Relaxed structures from a DFT study of Mg on As's site in As2Se3 (P21/c)

They can include metastable forms and reference structures, such as a clean host or a free molecule. Learned potentials proposed many of the starting structures, and made any amorphous part.

A periodic cell (As23MgSe36, atomic moments summing to 0.7 μB), relaxed in r2SCAN+rVV10:
60
Lattice="0 9.9959 0 0.1042 0 12.0943 12.9675 0 0.0064" pbc="T T T"
As 12.334 6.802 0.114
As 3.741 6.74 0.155
As 8.096 6.786 0.154
Se 4.397 8.789 1.202
Se 8.7 8.853 1.198
Se 12.953 8.863 1.21
Se 6.283 2.009 1.446
Se 2.014 1.997 1.462
Se 10.647 2.027 1.503
Se 2.157 5.944 1.831
Se 6.573 5.919 1.862
Se 10.84 5.975 1.861
As 1.598 8.065 2.843
As 5.966 8.019 2.875
As 10.274 8.085 2.877
As 0.616 3.015 3.158
As 4.859 3.005 3.188
As 9.195 2.991 3.203
Se 13 0.888 4.146
Se 4.32 0.887 4.211
Se 8.54 0.869 4.165
Se 0.22 7.017 4.573
Se 4.565 6.998 4.601
Se 8.886 7.004 4.592
Se 2.206 3.807 4.815
Se 6.452 3.802 4.841
Se 10.723 3.721 4.911
As 11.439 1.633 5.876
As 7.08 1.74 5.893
As 2.779 1.766 5.912
As 1.628 8.206 6.195
As 5.973 8.204 6.204
As 10.306 8.199 6.185
Se 2.238 6.147 7.259
Se 6.671 6.169 7.259
Se 10.928 6.153 7.265
Se 12.786 2.771 7.466
Se 4.204 2.963 7.508
Se 8.541 2.981 7.481
Se 4.447 9.038 7.911
Se 0.114 9.078 7.905
Se 8.784 9.106 7.879
As 3.839 6.92 8.903
As 8.225 6.993 8.928
As 12.462 6.982 8.939
As 2.794 1.935 9.236
As 7.184 1.989 9.235
Mg 11.158 2.175 9.371
Se 2.167 4.035 10.237
Se 6.574 4.074 10.26
Se 10.886 4.404 10.522
Se 2.473 7.964 10.631
Se 6.788 7.987 10.636
Se 11.065 8.075 10.624
Se 9.005 1.292 10.739
Se 0.123 1.098 10.751
Se 4.385 1.164 10.891
As 0.62 3.126 11.914
As 4.992 3.223 11.937
As 9.386 3.352 12.02
